Simulation summary

Formula & Space group & Case & Method & Remark & Result & measured \\
\hline
hafnium zirconium silver antimonide (Hf3Zr3AgSb2) & P-62m & - & DFT (PBEsol) & - & density of states within about 0.2 eV of the Fermi energy 0.662 states/eV per atom & - \\
HfSeHBr & R3m & - & vdW-DF2 & - & stiffness matrix element C13 7.67 GPa; stiffness matrix element C33 34.69 GPa; stiffness matrix element C44 5.04 GPa; ν_VRH 0.287 & - \\
Al5P3As2 & C2 & - & r2SCAN meta-GGA & - & average volume per atom 21.4 Å3/atom & - \\
palladium boride (Pd3B2) & Imma & - & vdW-DF3-opt1 & - & computed VBM–CBM gap 0.00 eV & - \\
SnZn4Te4Se & Cm & - & PET-OMat-S+D3(BJ) (machine-learned potential) & - & E_form -0.34 eV/atom & - \\
L12 Pd3Pu & Pm-3m & - & r2SCAN meta-GGA & not the ground state & density of states within about 0.4 eV of the Fermi energy 1.087 states/eV per atom; largest local magnetic moment (spin contribution) 4.621 Bohr magnetons & ordered moment 0.8 μB (for Pu) \\
Ti3S2Se2Te2 & P3m1 & - & HSE06+D3(BJ) & doubtful: it includes the strain energy of another functional's geometry & E_form -1.01 eV/atom & - \\
trirutile VTa2O6 & - & +1% biaxial strain in the (001) plane & DFT-LDA & not the ground state & computed VBM–CBM gap 0.00 eV & - \\
Cd5OTe4 & I-4m2 & -3.6% uniaxial strain along [001], other dimensions held & evGW0@PBEsol & - & computed Eg (direct) 1.203 eV & - \\
C6H8As2O4S & P21/m & - & rev-vdW-DF2 & - & hole effective mass mh* harmonically averaged over directions 0.702 mₑ & - \\
titanium tantalum germanide (TiTa5Ge3) & R3 & -0.8% biaxial strain in the (0001) plane & HSE06 hybrid DFT & - & average volume per atom 17.7 Å3/atom & - \\
C7H7ClO4 & P-1 & +1.5% biaxial strain in the (010) plane & HSE06+D3 & - & computed VBM–CBM gap 3.85 eV & - \\
RhCo3Ni2Pt6 & I4/mmm & - & MACE-MPA-0 (machine-learned potential) & - & minimum optical phonon frequency ω_min at the Γ point (imaginary modes negative) 70.73 cm-1 & - \\
magnesium cadmium zinc telluride (Mg2CdZnTe4) & I-42m & -1% biaxial strain in the (001) plane & M08-SO & - & computed VBM–CBM gap 3.66 eV & - \\
laitakarite (Bi4Se3) & R-3m & +2.4% uniaxial strain along [11-20] & r2SCAN+D3(BJ)-ATM & - & average volume per atom 31.0 Å3/atom & unstrained Bi4Se3 (R-3m): volume 30.08 Å³/atom (diffraction) \\
AgZnGaS3 & Cm & - & HSE06 hybrid DFT & - & computed VBM–CBM gap 1.92 eV & - \\